First-principles data

[PBEsol] AgNaF₂ in P2₁/m, no. 11 (remark: doubtful): low-frequency dielectric constant = 10.8
[PBEsol] AuKSe₂ in P4/mbm, no. 127, ε_biax = -2% in the (100) plane (remark: doubtful): low-frequency dielectric constant = 10.9
[r2SCAN] CoLuH₆ in R3̄m, no. 166, ε_biax = +2.25% in the (0001) plane: low-frequency dielectric constant = 70.5
[PBEsol] Zn₅MgSe₆ in P3m1, no. 156: low-frequency dielectric constant = 9.8
[r2SCAN] NaLuRuH6 in F-43m, +4.5% shear strain between [110] and [001]: low-frequency dielectric constant = 12.5
[LDA] YScF6 in Fm-3m: low-frequency dielectric constant = 6.8
[N12] HfSn2O6 in P-31m, -1.2% uniaxial strain along [0001]: low-frequency dielectric constant = 16.8
[PBEsol] CaIrO3-type magnesium metagermanate, (010) in-plane biaxial strain of +2%, no out-of-plane cell relaxation: low-frequency dielectric constant = 34.6; vs expt.: unstrained MgGeO3 (Pbca): static permittivity 6.8 (polycrystal, microwave dielectric measurement)
[r2SCAN] ordered BeTe₀.₂₅Se₀.₇₅ in Amm2, no. 38: low-frequency dielectric constant = 7.7
[r2SCAN+D3(BJ)] K2Li2SeTe in P4mm, -1.2% uniaxial strain along [110]: low-frequency dielectric constant = 7.6
[r2SCAN+D4] Mg₂SiSe₄ in I4̄2m, no. 121: low-frequency dielectric constant = 7.0
[r2SCAN] CdBeGeS₄ in I4̄, no. 82: low-frequency dielectric constant = 9.0
[PBEsol] ScBaSe₂F in P4/mmm, no. 123 (remark: doubtful): low-frequency dielectric constant = 24.4
[PBEsol] mercuric molybdate in C2/c, no. 15, ε_biax = +1.2% in the (100) plane: low-frequency dielectric constant = 12.5
[r2SCAN] TaCa₂CsO₅ in Immm, no. 71: low-frequency dielectric constant = 25.1
[PBEsol] CaFr₂Te₂ in Ibam, no. 72: low-frequency dielectric constant = 8.6
[PBEsol] Zn₃Mg₂STe₄ in R3m, no. 160, (112̄0) in-plane biaxial strain of +1.5%, no out-of-plane cell relaxation (remark: doubtful): low-frequency dielectric constant = 10.3
[PBEsol] ordered Mg₀.₄Zn₀.₆Te in I4̄m2, no. 119, -0.75% uniaxial deformation along [110]: low-frequency dielectric constant = 10.0
[PBEsol] Zn₄CdSe₄Te in Imm2, no. 44 (remark: doubtful): low-frequency dielectric constant = 11.1
[r2SCAN] Ca₂NI in P6₃/mmc, no. 194, at p = 1.5 GPa: low-frequency dielectric constant = 12.9
[PBEsol] Al₄NP₂As in P4̄m2, no. 115, using the Ga₄NP₂As cell parameters (remark: doubtful): low-frequency dielectric constant = 13.4
[r2SCAN] Al₂AgLiSe₄ in I4̄2m, no. 121, shear strain of +3.6% between the [110] and [001] directions: low-frequency dielectric constant = 7.7
[r2SCAN+D4] Ga3AlPAs3 in Pmm2: low-frequency dielectric constant = 12.0
[PBEsol] TiBaAs₂O₈ in P3̄, no. 147: low-frequency dielectric constant = 19.7